Calculated properties

r²SCAN gives Ti8Mn2Fe3Ir3Pb2 (I4/mmm) a K0 of 111 GPa.

PBEsol predicts that the Na-Ru-Rh-Ga compound Na2RuRhGa4 (P4/mmm) has a K0 of 62 GPa.

r²SCAN+rVV10 gives Cs2Cu3O2Br (P-3m1) an enthalpy of formation of -1.10 eV atom⁻¹.

r²SCAN+rVV10 predicts that Sc2PS (R-3m) has a magnetic moment per atom of 0.00 Bohr magnetons per atom.

r²SCAN predicts that lithium bismuth copper oxide (Li2BiCu4O8) (I4/mmm) has a maximum local magnetic moment of 0.46 Bohr magnetons, a saturation magnetization of 0.00 T, a spin polarization ratio at the Fermi energy (absolute value) of 0.00 % and a min(E_non-FM) − EFM of -20 meV per magnetic atom.

r²SCAN+rVV10 predicts that the CsGaC7Sb2(010) surface (C2/m) has a surface energy of 0.14 J/m^2.

r²SCAN gives Ti2Os3Si (P-3m1) a computed minimum direct band gap of 0.14 eV.

r²SCAN predicts that tantalum iridium germanide (Ta3Ir12Ge2) (C222) has a computed energy gap of 0.00 eV.

r²SCAN+rVV10 predicts that barium indium bismuth fluoride (Ba2InBi2F) (P212121) (elements: metals) has a formation energy of the most stable exchange antisite pair of 2.22 eV.

r²SCAN gives Ag2Ge13O24 (P2/m) a computed energy gap of 0.00 eV.

r²SCAN gives strontium calcium oxide (Sr4CaO5) (C2/m) a density of 4.74 g/cc, a formation energy ΔEcp relative to the most competing phases of 19 meV per atom and a cohesion energy of 5.34 eV atom⁻¹.

PBEsol gives SiS2 (P42/nmc) an enthalpy of formation of -0.61 eV atom⁻¹. As measured, SiS2 (Ibam) has a formation enthalpy of -250 kJ/mol (298 K, thermochemical tables).

r²SCAN predicts that the Ge3Se5(01-13) surface (P-3m1) has a surface energy of 0.13 J/m^2.

PBEsol predicts that zirconium technetium germanide (ZrTc4Ge2) (P42/mnm) has a shear modulus G of 79 GPa and an E-modulus of 212 GPa.

r²SCAN+rVV10 predicts that the (0001) surface of GaSeBr (R3m) has a surface energy of 0.15 J/m^2.

a search for hops corrected in HSE06 (with a learned potential, which alone relaxed some or all structures) gives pyrochlore Y2Mn2O7 (ion: Cu, by: interstitial, directions: 1) a HSE06 diffusion barrier for interstitial copper along the most favourable path of 2.00 eV.